T′-phase Sm2CuO4: calculated and measured properties

Electronic dielectric constant. Calculations give 4.66 with r²SCAN and HSE06, 5.01 with r²SCAN shifted to the HSE06 gap and 4.66 with HSE06. Experiment gives 6.5 (single crystal, in the basal plane, 300 K, infrared reflectance).

Band gap. Calculations give 0.00 eV with PBEsol and 0.00 eV with WC. In the lab it is 1.2 eV (optical gap).